First-principles data

[MACE-MPA-0 (machine-learned potential)] HgZrS3 in R-3c (remark: without LO-TO splitting): maximum zone-center phonon frequency (no LO-TO splitting) = 348 1/cm
[HSE06@PBE] Zn4SSeTe2 in P-42m, no. 111: calculated maximum gap around the Fermi energy = 1.807 eV, calculated ε(lowest unoccupied) − ε(highest occupied) = 1.807 eV
[PBEsol] α-cobalt in P63/mmc, no. 194: V/N = 10.3 Å³ per atom [experiment: volume = 11.07 Å³/atom (diffraction)]
[LDA] Ga2AlP3 in P3m1, (11-20) surface, 5.8 Å film (remark: doubtful: it includes the strain energy of another functional's geometry): surface energy per unit area = 1.11 J m⁻²
[PBE] Si4GeC3 in P-43m, no. 215, neutral silicon-site vacancy, 32-atom cell, from the pure elements (remark: doubtful): E_f = 1.34 eV
[SevenNet-0 (machine-learned potential)] Zr4CN3 in C2/m, no. 12: ΔHf = -1.54 eV atom⁻¹
[PBEsol] SnCuAg in I4/mmm, no. 139, zinc-for-tin substitution, 10% Zn: electronic density of states near the Fermi level (within about 0.4 eV) = 0.321 states/eV per atom
[LDA] SnS in Pnma, (110) surface, 3.8 Å film: electron affinity χ = 4.53 eV [experiment: SnS (Pnma): electron affinity = 3.65 eV (single crystal, 300 K, XPS and IPES)]